Computed values

With HSE12, we obtain for the ordered Zr0.5Ti0.5O2 (100) surface (P-421m) (9.4-Å-thick slab) a computed Eg of 5.12 eV. In the lab, bulk Zr0.5Ti0.5O2 (alloy, Pbcn) shows a band gap of 3.65 eV (diffuse reflectance at room temperature). With HSE06+D3(BJ), we obtain for an I atom occupying a Se lattice site (ISe) (site 2 of 3) in Ga8Te4Se3S (P1) (sublattice concentration 1/6) (remark: doubtful: it includes the strain energy of another functional's geometry) a ΔE_sub of 1.48 eV. Calculations on the CrHfP (10-10) surface (P-62m) (11.4-Å-thick slab) with r2SCAN (remark: doubtful) yield a work function of 4.01 eV. With r2SCAN, we obtain for Fe4MoTa (F-43m) a unit cell dimension a of 6.822 angstrom. With HSE06, we obtain for the PtYbGe (001) surface (Pnma) (14.9-Å-thick slab) (remark: doubtful: it includes the strain energy of another functional's geometry) a surface formation energy of 1.22 J/m². With r2SCAN, we obtain for Au2CdO4 (I41/a) a hole effective mass mh* harmonically averaged over directions of 2.126 m₀. Calculations on the BiCuCa (10-10) surface (P-62m) (12.4-Å-thick slab) with HISS yield a VBM depth below vacuum of 2.75 eV. Calculations on the AlFeMnMo (110) surface (F-43m) (6.1-Å-thick slab) with rMS-RPBEl yield a near-Fermi-level density of states (DOS, window half-width ≈ 0.2 eV) of 0.622 states/eV per atom, an electron spin polarization in an energy window around EF of -52.49 % and a largest single-site spin moment (m_max) of 3.209 μ_B. With PBEsol, we obtain for CdMg3KP3 (Pmm2) a volume of 23.4 A^3/atom. With BLYP, we obtain for a neutral vacancy on the N sublattice (VN) (site 3 of 4) in Hf3Si3N8 (C2) (28-atom cell, chemical potentials of the pure elements) (remark: doubtful: it includes the strain energy of another functional's geometry) an E_form of 3.23 eV. With HSE06, we obtain for a (100) film of NiCo2W (t_film ≈ 9 Å, surface ∥ parent {110}_tet, Fe replacing the outermost Co) a net magnetic moment μ of 0.93 μB per atom. Calculations on the VTi2Ge6 (001) surface (C222) (20.0-Å-thick slab) with PET-OMat-S (machine-learned potential) yield a surface formation energy of 1.22 J/m². Calculations on a neutral Y-on-In antisite (YIn) in InNi2Y (P63/mmc) (supercell of 32 atoms) with HSE06 yield a near-Fermi-level density of states (DOS, window half-width ≈ 0.4 eV) of 0.502 states/eV per atom. With TASK, we obtain for an As atom occupying a S lattice site (AsS) (2-fold site) in NaBS2 (R-3c) (sublattice concentration 1/24) a cell spin magnetic moment of 0.996 μ_B and a largest single-site spin moment (m_max) of 0.372 μ_B. With r2SCAN, we obtain for a Se atom occupying an O lattice site (SeO) (site 4 of 8) in TiNb2HfO8 (Pm) (sublattice concentration 1/16) a near-Fermi-level density of states (DOS, window half-width ≈ 0.4 eV) of 0.179 states/eV per atom. Calculations on a Hf atom occupying a Zr lattice site (HfZr) in ZrSc2Mg (P4/mmm) (sublattice concentration 1/8) with PET-MAD-S 1.6 (machine-learned potential) yield a ΔE_sub of 0.12 eV. With r2SCAN+rVV10, we obtain for Mg substituting for V in LiVSe2 (R3m) (1 in 7) a cell spin magnetic moment of 11 μ_B and a largest single-site spin moment (m_max) of 1.919 μ_B. With r2SCAN+D3(BJ), we obtain for neutral interstitial Ga (Ga(i)) in Al5GaIn2N8 (Cm) (supercell of 32 atoms) (remark: doubtful: the moment doesn't fit the electron count, so bands are partly filled on this k-mesh) a cell spin magnetic moment of 0.778 μ_B and a largest single-site spin moment (m_max) of 0.063 μ_B. Calculations on Sn2RbKO3 (R-3m) with SCAN (remark: doubtful: it includes the strain energy of another functional's geometry) yield a heat of formation of -1.61 eV per atom. With HSE06, we obtain for the ZnZrSc2 (110) surface (P4/mmm) (6.8-Å-thick slab) (remark: doubtful: it includes the strain energy of another functional's geometry) a surface formation energy of 1.42 J/m². Calculations on the RuSr3C4 (010) surface (C2/m) (3.7-Å-thick slab) with r2SCAN+SOC yield a conduction band minimum below the vacuum level of 1.55 eV. With r2SCAN, we obtain for a neutral vacancy on the Bi sublattice (VBi) (site 1 of 2) in Bi2KSbO6 (R3) (40-atom cell, chemical potentials of the pure elements) (remark: doubtful) an E_form of 4.70 eV. Calculations on the ordered Ba0.5Ca0.5As (11-20) surface (P-6m2) (7.1-Å-thick slab) with r2SCAN+D4 (remark: doubtful: the cells may differ in a second way, such as a distortion that only some of them made, so their differences needn't come from the stated change) yield a surface formation energy of 0.90 J/m². With PBEsol, we obtain for Ba2ScHfO6 (Fm-3m) a near-Fermi-level density of states (DOS, window half-width ≈ 0.4 eV) of 0.718 states/eV per atom.